Computed values

HSE06@PBE predicts that beta-NaFeO2-type MgSiN2 (+2% biaxial strain in the (010) plane) has a calculated smallest direct gap of 5.645 eV. As measured, MgSiN2 (Pna21) has a smallest direct gap of 6.35 eV (film, optical transmittance). DFT-PBE predicts that a sheet of Ba5SnO6 has a calculated smallest direct gap of 0.840 eV. DFT-r2SCAN gives NaLiNb2O6 (sodium lithium niobium oxide) (R3) (+2% biaxial strain in the (0001) plane, other dimensions held) a calculated smallest direct gap of 3.498 eV. HSE06@PBE gives Pb2CaI6 (lead calcium iodide) (P3m1) (+1.5% biaxial strain in the (0001) plane, other dimensions held) a calculated smallest direct gap of 2.988 eV.